DFT results

Zn7S5Se2 (space group Imm2, No. 44), neutral missing S atom (site 1 of 3), 28-atom cell, μ_i = μ_i(pure element) by HSE06 → ΔE_f 3.94 eV
BaAs2O6 (space group C2/c), Ge substituting for As (6-fold site), 1 in 8 by r²SCAN+D3(BJ) → energy of substitution 0.68 eV
La2Au3AgAl4 (space group P-4m2), neutral Au-on-Al antisite (site 2 of 3), 30-atom cell by r²SCAN+SOC → electronic density of states near the Fermi level (within about 0.4 eV) 0.527 states/eV per atom
Ti6CN2 (space group P4_2/mnm, No. 136) by r²SCAN → theoretical bandgap 0.00 eV
CaNiAsN (space group P4/nmm, No. 129), (100) facet, 5.5 Å thick film by PBEsol → workfunction 3.24 eV
Fe7Co (space group Fm-3m, No. 225) by r²SCAN → electronic density of states near the Fermi level (within about 0.4 eV) 0.925 states/eV per atom, degree of spin polarisation around E_F -73.03 %, largest on-site spin moment 2.855 Bohr magnetons
Au2Al, thin film exposing the (001) face, film thickness ~11 Å by r²SCAN → workfunction 4.54 eV
Cs2PbCl2At2 (space group I4/mmm), neutral H interstitial, 35-atom cell, from the pure elements by HSE06 (remark: doubtful: it includes the strain energy of another functional's geometry) → ΔE_f 2.22 eV
LiVTiSe4 (space group Cm, No. 8), (010) facet, 6.9 Å thick film by HISS (remark: doubtful: this k-mesh is coarse for a metal) → ionisation energy 6.57 eV
Mn2ZnC (space group R3m, No. 160), (11-20) facet, 8.4 Å thick film by PBEsol → electronic density of states near the Fermi level (within about 0.2 eV) 0.667 states/eV per atom, degree of spin polarisation around E_F -2.95 %, largest on-site spin moment 2.410 Bohr magnetons
CoPd2Ni9 (space group P4/mmm, No. 123), neutral missing Pd atom, simulation box of 48 atoms by PBEsol → electronic density of states near the Fermi level (within about 0.4 eV) 1.431 states/eV per atom, degree of spin polarisation around E_F -64.58 %, net spin magnetisation per cell 32.71 Bohr magnetons, largest on-site spin moment 1.858 Bohr magnetons
NbFeCo4 (space group F-43m) by LDA → electronic density of states near the Fermi level (within about 0.4 eV) 1.362 states/eV per atom, degree of spin polarisation around E_F -53.36 %, largest on-site spin moment 2.538 Bohr magnetons
perovskite potassium tantalate, Ta-site Pd, 1/7 substitution by HSE06 (remark: doubtful: the moment doesn't fit the electron count, so bands are partly filled on this k-mesh) → theoretical widest DOS gap near the Fermi level E_F 2.917 eV, theoretical occupied-unoccupied gap 0.000 eV, net spin magnetisation per cell 0.507 Bohr magnetons, largest on-site spin moment 0.031 Bohr magnetons; vs experimental value: undoped KTaO3 (perovskite, Pm-3m): band gap 3.5 eV
Co2ZnAl3 (space group P4/mmm, No. 123), (101) facet, 5.5 Å thick film by r²SCAN (remark: doubtful: it includes the strain energy of another functional's geometry) → γ_surf 2.05 J m⁻²
Ge2SSe (space group Pmc2_1, No. 26), nanosheet, 1-layer slab by rev-vdW-DF2 → theoretical bandgap 1.30 eV; vs experimental value: bulk Ge2SSe (alloy, Pnma): band gap 1.28 eV (optical absorption)
BaCa2Br6 (space group P-31m, No. 162), (11-20) facet, 14.7 Å thick film by r²SCAN+D3(BJ)+SOC → theoretical bandgap 5.01 eV
Nb5GaSb2 (space group C2/c, No. 15) by r²SCAN → cell length a 11.80 Å, lattice constant b 10.58 Å, cell parameter along the c axis 5.220 Å
TiCoNiCu (space group F-43m, No. 216), Ni-site Pt, 1/8 substitution by vdW-DF-C09 (remark: doubtful: it includes the strain energy of another functional's geometry) → energy of substitution -0.62 eV
NaInSe2 (space group R-3m) by PBEsol → volume per atom 23.8 Å³ per atom; vs experimental value: volume 23.79 Å³/atom (diffraction)
Mn2FeAs (space group F-43m, No. 216) by PBEsol → volume per atom 11.2 Å³ per atom
Rb2NaMnO4 (space group P2_1/m, No. 11), O-site N (site 1 of 3), 1/16 substitution by r²SCAN → energy of substitution 3.75 eV
Fe7Ga3 (space group C2/m, No. 12) by PBEsol → electronic density of states near the Fermi level (within about 0.2 eV) 0.628 states/eV per atom, degree of spin polarisation around E_F -39.09 %, shear modulus (VRH average) 64.85 GPa, isotropic Young's modulus in the Voigt–Reuss–Hill (VRH) scheme 174.0 GPa, largest on-site spin moment 2.323 Bohr magnetons, polycrystalline Poisson's ratio ν (Hill average) 0.341
FeCo2Ni2 (space group R-3m, No. 166), (10-11) facet, 6.4 Å thick film by MEAM (force field) → γ_surf 2.07 J m⁻²
Y3Ni2AuIn3 (space group P31m, No. 157), neutral missing Ni atom, simulation box of 27 atoms by r²SCAN+rVV10 → electronic density of states near the Fermi level (within about 0.4 eV) 0.570 states/eV per atom
HgZnSe2 (space group P-4m2), neutral Hg-on-Se antisite, 32-atom cell, from the pure elements by HSE06 → ΔE_f 2.62 eV
In6As5Sb (space group P-4m2) by PET-OMat-S+D3(BJ) (machine-learned potential) → shear modulus (VRH average) 23.29 GPa, isotropic Young's modulus in the Voigt–Reuss–Hill (VRH) scheme 60.65 GPa, elastic stiffness coefficient c11 87.52 GPa, elastic stiffness coefficient c12 24.77 GPa, elastic stiffness coefficient c13 41.34 GPa, elastic stiffness coefficient c33 69.52 GPa
L12 Fe3Ga (space group Pm-3m) by PBEsol → bulk elastic modulus 190 GPa
Tl6SePo2 (space group C2/m, No. 12), (100) facet, 8.9 Å thick film by r²SCAN-L → workfunction 4.04 eV
Cs2SbOF5 (space group I4mm) by PBEsol → volume per atom 21.6 Å³ per atom
Hf3ZrTaS10 (space group P3m1, No. 156) by HSE06+D3(BJ) → electronic density of states near the Fermi level (within about 0.4 eV) 0.171 states/eV per atom
Ca2Cu6P5 (space group I4/mmm) by PBEsol → electronic density of states near the Fermi level (within about 0.4 eV) 0.194 states/eV per atom
Hf4ZrCo5 (space group P4/mmm, No. 123), (101) facet, 9.2 Å thick film by HSE06 → workfunction 3.91 eV